With optB86b-vdW, we obtain for BN (P-6m2) (at 4.5 GPa) a calculated direct band gap of 4.271 eV. In the lab, BN (hexagonal (layered), P63/mmc) shows a smallest direct gap of 6.42 eV (film, 300 K, photocurrent excitation spectroscopy).